DFT results

| Compound | Symmetry | Case | Method | Remark | Result | measured |
|---|---|---|---|---|---|---|
| La2Tc3O9 | C2/c | - | HSE06 | - | computed band gap 1.56 eV | - |
| CoNi | P-6m2 | - | r2SCAN | - | magnetic moment 1.27 μB per atom | CoNi (alloy, Fm-3m): saturation moment per atom = 1.235 μB (magnetic induction) |
| Li12Ba6Fe6InAl5As16P2 | Pmm2 | - | r2SCAN | - | formation energy -0.84 eV per atom | - |
| LaCuAl | P-62m | (10-10) surface | r2SCAN+rVV10 | - | surface energy 1.31 J/m² | - |
| Au2RuO5 | Imma | - | r2SCAN+rVV10 | - | density 8.35 g/cm³; energy above competing phases 61 meV/atom; cohesive energy 4.08 eV/atom | - |
| MgFeGa | Pnma | - | r2SCAN | - | density 5.38 g/cm³; energy above competing phases 18 meV/atom; cohesive energy 3.20 eV/atom; states at Fermi level 0.41 per eV per atom | - |
| ZrSe2 | Fd-3m | non-spin-polarized | r2SCAN+rVV10 | - | formation energy -1.56 eV per atom | - |
| Ca2PN3 | Cmce | (010) surface | r2SCAN | - | ionization energy 2.30 eV | - |
| La2TbTiO6 | P21/m | - | r2SCAN+U | - | density 6.81 g/cm³; energy above competing phases 53 meV/atom | - |
| SrAgCuSiSe4 | I-4 | - | r2SCAN | - | electronic permittivity by r2SCAN 7.17 | - |
| MnRu2O6 | P-31m | - | r2SCAN+U | - | shear modulus 75 GPa; Young's modulus 184 GPa | - |
| YB3O6 | P-1 | - | r2SCAN+rVV10 | - | volume 9.5 Å³ per atom | - |
| ZnAl2B2ON4 | P2_1 | - | r2SCAN | - | energy above competing phases 36 meV/atom | - |
| CdZnTe2 | I-42d | (110) surface | r2SCAN+rVV10 | - | ionization energy 5.48 eV | - |
| Fe7Ge | Fm-3m | - | r2SCAN+rVV10 | - | magnetic moment 2.35 μB per atom | - |
| Ag2NiCrF7 weberite | - | (110) slab | r2SCAN+U | may be polar | surface energy 0.70 J/m² | - |
| MnSi2 | P4/mmm | - | r2SCAN | - | volume 12.8 Å³ per atom | - |
| Ru2SiO6 | R-3 | - | r2SCAN | - | formation energy -1.50 eV per atom | - |
| Ti2RuSi | I4/mcm | - | r2SCAN | the magnetic order is undecided | magnetic moment 0.26 μB per atom | - |
| YSnVS5 | P2_1/m | - | r2SCAN+rVV10 | - | density 4.16 g/cm³; energy above competing phases 55 meV/atom; cohesive energy 4.81 eV/atom | - |
| Ca3Pd2Zn9 | Immm | - | r2SCAN | - | density 6.09 g/cm³; energy above competing phases 20 meV/atom; cohesive energy 2.38 eV/atom; states at Fermi level 0.40 per eV per atom | - |
| K4AgCuSiF12 | P2/m | - | r2SCAN+U+rVV10 | - | magnetic moment 0.00 μB per atom | - |
| NbNi3Se5 | C2/m | - | r2SCAN+rVV10 | - | volume 17.8 Å³ per atom | - |
| Cu2ZnNiO5 | P2/m | - | r2SCAN+U | - | volume 9.9 Å³ per atom | - |